DFT results

r2SCAN predicts that Ga at the Cd position (Ga_Cd) in chalcopyrite CdGeAs2 (1 in 8) has an energy of substitution of 0.39 eV.
r2SCAN gives a substitutional Ag dopant (Ag_Si) (site 1 of 3) in open-framework Si (Si24) [Cmcm, No. 63] (2.78% Ag) (remark: doubtful) a total magnetization of the cell of 1 μB.
PBEsol predicts that Fr2NaFeCl6 [Fm-3m] (remark: doubtful) has a harmonic mean of the directional hole effective masses of 1.933 m₀.
r2SCAN predicts that a (11-20) slab of alpha-Ti2O3 (7.6 Å film) has an electron affinity χ of 3.72 eV.
SOGGA gives Br substituting for S (site 2 of 4) in Mg3Zn3S4Te2 [P3m1] (1 in 12) a theoretical HOMO-LUMO energy gap ΔEHL of 0.000 eV.
HSE06 gives Fe at the Zn position (Fe_Zn) in chalcopyrite ZnGeAs2 (1 in 8) a theoretical widest DOS gap near the Fermi level EF of 0.943 eV, a theoretical HOMO-LUMO energy gap ΔEHL of 0.943 eV, a total magnetization of the cell of 4 μB and a maximum local spin moment of 3.495 μB. As measured, undoped ZnGeAs2 (I-42d) has a band gap of 1.15 eV.
r2SCAN+D3(BJ)-ATM predicts that a neutral vacant S site (Va_S) (site 2 of 2) in Y8SiSe3S4 [R-3m, No. 166] (32-atom cell, from the pure elements) has a formation energy of 5.10 eV.
PET-OMat-S (machine-learned potential) gives a (100) slab of Fe3Pt2Ni [C2/m, No. 12] (12.8 Å film) a surface energy of 1.49 J/m^2.
r2SCAN gives neutral Sr on the Pd site (Sr_Pd) (7-fold site) in Sr3Pd8Au [C2/m, No. 12] (36-atom cell, from the pure elements) a formation energy of 0.77 eV.
r2SCAN+rVV10 gives Ba2TaS2Se2 [I4/mmm, No. 139] an E_f of -1.92 eV/atom.
LDA gives a (110) slab of Ti2VSn [P4/mmm, No. 123] (4.7 Å film) a magnetization M of 0.53 μB per atom.
r2SCAN+rVV10 predicts that PbN3Br [Pnma, No. 62] has a V/N of 18.4 Å^3/atom.
PET-OMAD-S (machine-learned potential) predicts that a (110) slab of Mo5Pt4 [I4/mmm, No. 139] (17.7 Å film) has a surface energy of 2.31 J/m^2.
PBEsol predicts that a (001) slab of FeZn2 [I41/amd, No. 141] (10.9 Å film) has a magnetization M of 0.70 μB per atom.
LDA predicts that a (110) slab of Sc2RuIr [Fm-3m, No. 225] (4.5 Å film) has an electronic density of states near the Fermi level (within about 0.2 eV) of 1.173 states/eV per atom.
PBEsol predicts that the (100) surface of Ce2Pd2In [P4/mbm] (3.8 Å film) has a surface energy of 1.41 J/m^2.